crystal & space group & experimental value & method & remark & result \\
\hline
Ce$_3$Si$_2$ & P4/mbm & - & r2SCAN & - & mean Bader charge (Ce) 0.98 e; mean Bader charge (Si) -1.47 e \\
YCuP & P-6m2 & - & r2SCAN & - & formation energy -1.14 eV per atom \\
AlZn$_5$Ba$_4$ & I4mm & - & r2SCAN & - & magnetic moment 0.10 μB per atom \\
Na4FeIn3O8 & R-3m & - & r2SCAN+U & - & distance to the next valence band of its spin 0.06 eV \\
PdTi$_4$C$_2$ & Cmcm & - & r2SCAN & - & states at the Fermi level 0.51 per eV per atom \\
BaGd2Se4 & Pnma & - & r2SCAN+rVV10 & - & nearest neighbours (Gd–Se) 2.85 Å; nearest neighbours (Ba–Se) 3.32 Å \\
ScFeRbF$_6$ & C2 & - & r2SCAN+U & - & distance to the valence top of the other spin 1.95 eV \\
Rh$_7$Sr$_4$P$_6$ & Im-3m & - & r2SCAN & - & mean Bader basin volume (Sr) 15.7 Å³; mean Bader basin volume (Rh) 18.2 Å³; mean Bader basin volume (P) 18.6 Å³ \\
PbBaNa$_2$Sb$_2$ & Pmc2$_1$ & - & r2SCAN+rVV10 & - & field gradient Vzz (Ba) 6.40 ×10²¹ V/m²; field gradient's asymmetry (Ba) 0.50; quadrupole coupling size (Ba) 36.5 MHz; highest NQR line (Ba) 19.0 MHz; field gradient Vzz (Pb) 8.45 ×10²¹ V/m²; field gradient's asymmetry (Pb) 0.61 \\
Pt$_2$Ge & I4/mmm & - & r2SCAN & - & mean Bader charge (Pt) -0.43 e; mean Bader charge (Ge) 0.86 e \\
C2H5NO & R3c & - & r2SCAN+rVV10 & - & electron density of states mass 2.3 m_e; effective density of conduction states at 300 K 8.7e+19 per cm³; distance to the next conduction band 0.21 eV; hole mass 7.4 m_e; hole density of states mass 8.2 m_e; effective density of valence states at 300 K 5.9e+20 per cm³ \\
Fr$_2$S$_2$O$_7$ & P-1 & - & r2SCAN & - & mean Bader basin volume (Fr) 41.0 Å³; mean Bader basin volume (S) 4.0 Å³; mean Bader basin volume (O) 17.9 Å³ \\
Sn$_4$InRh$_3$Ba$_2$ & P-4m2 & - & r2SCAN & - & mean Bader basin volume (Ba) 25.9 Å³; mean Bader basin volume (Rh) 24.6 Å³; mean Bader basin volume (In) 23.6 Å³; mean Bader basin volume (Sn) 24.4 Å³ \\
TlAgSnF6 & P312 & - & r2SCAN & - & hole mass (in the ab plane) 38 m_e \\
SnZnIrNi & F-43m & - & r2SCAN & - & site moments (Ni) 0.10 μB; site moments (Ir) 0.06 μB \\
Cu$_4$LaSi$_3$ & P4/mmm & - & r2SCAN & - & electrons per atom (filled shells, Si 3p) 3.2; band centre from the Fermi level (filled shells, Si 3p) -3.29 eV \\
WSc$_3$C$_3$ & Cmcm & - & r2SCAN & - & unscreened plasma energy of free electrons 2.61 eV; least unscreened plasma energy over polarisations 1.78 eV; lowest plasmon 10.44 eV; sunlight absorbed by an opaque piece 56 %; daylight through a 10 nm film 37 %; width of hyperbolic range 0.00 eV \\
Al$_2$Pt$_3$Ba & P6/mmm & - & r2SCAN & metallic, and in good metals electrons carry most of the heat & bulk over shear modulus 2.10; longitudinal sound speed 4.31 km/s; transverse sound speed 2.32 km/s; mean sound speed 2.59 km/s; Debye temperature 289 K; minimum lattice thermal conductivity 0.70 W/(m K) \\
K$_2$BO$_3$ & P6$_3$/mmc & - & HSE06 & - & calculated band gap 2.04 eV \\
Sc2AuZn & Pmmn & - & r2SCAN & - & field gradient Vzz (Sc) 0.50 ×10²¹ V/m²; field gradient's asymmetry (Sc) 0.75; quadrupole coupling size (Sc) 2.69 MHz; highest NQR line (Sc) 0.541 MHz; field gradient Vzz (Zn) 2.27 ×10²¹ V/m²; field gradient's asymmetry (Zn) 0.60 \\
C$_2$H$_2$F$_3$NO & P2$_1$2$_1$2$_1$ & - & r2SCAN+rVV10 & - & field gradient Vzz (O) -14.9 ×10²¹ V/m²; field gradient's asymmetry (O) 0.17; quadrupole coupling size (O) 9.20 MHz; highest NQR line (O) 2.75 MHz; field gradient Vzz (N) -8.16 ×10²¹ V/m²; field gradient's asymmetry (N) 0.50 \\
Ag$_3$LaSi$_2$ & C2/m & - & r2SCAN & - & colour CIELAB (L*) 74; colour CIELAB (a*) 0.00; colour CIELAB (b*) -2; colour CIELAB (C*) 2 \\
PbTlCsF$_4$ & I4mm & - & r2SCAN & - & nearest neighbours (Pb–F) 2.27 Å; nearest neighbours (Tl–F) 2.45 Å; nearest neighbours (Cs–F) 2.79 Å \\
ErRbP$_2$Se$_7$ & C2 & - & r2SCAN+rVV10 & - & electron mass (at 6° from the normal to the bc plane) 0.31 m_e; electron mass (along b) 0.51 m_e; electron mass (at 6° from c) 3.0 m_e \\
Pt$_4$U$_3$ & R-3 & - & r2SCAN & - & mean Bader basin volume (U) 19.4 Å³; mean Bader basin volume (Pt) 22.6 Å³ \\
MgAg$_4$O$_6$ & R-3m & - & r2SCAN & - & calculated least direct gap 0.26 eV \\
RhMnCuO$_6$ & C2/c & - & r2SCAN+U & - & energy above hull 145 meV/atom; density 5.77 g/cm³ \\
AlLi$_2$K$_3$F$_9$ & P-3m1 & - & r2SCAN & - & mean Bader charge (K) 0.89 e; mean Bader charge (Li) 0.92 e; mean Bader charge (Al) 2.63 e; mean Bader charge (F) -0.80 e \\
Al$_4$Pd$_3$Ir & P4/mmm & - & r2SCAN & - & reflectance (450 nm) 31 %; reflectance (550 nm) 44 %; reflectance (633 nm) 58 %; reflectance (650 nm) 61 % \\
Pd$_6$FeSb & P4/mmm & - & r2SCAN & - & electrons per atom (filled shells, Fe 3d) 6.3; band centre from the Fermi level (filled shells, Fe 3d) -4.27 eV; electrons per atom (filled shells, Pd 4d) 9.4; band centre from the Fermi level (filled shells, Pd 4d) -2.90 eV; electrons per atom (filled shells, Sb 5s) 1.6; band centre from the Fermi level (filled shells, Sb 5s) -9.93 eV \\
L10 PtCo & - & volume = 13.34 Å³/atom (diffraction) & r2SCAN & - & volume 13.3 Å³ per atom \\
SrCa2Sn9 & P4/mmm & - & r2SCAN & - & plasma frequency 4.55 eV; rms Fermi velocity 9.02 ×10⁵ m/s; resistivity times mean free path 23.2 ×10⁻¹⁶ Ω m²; lowest plasma frequency 4.54 eV; highest plasma frequency 4.57 eV; resistivity times mean free path along best axis 23.1 ×10⁻¹⁶ Ω m² \\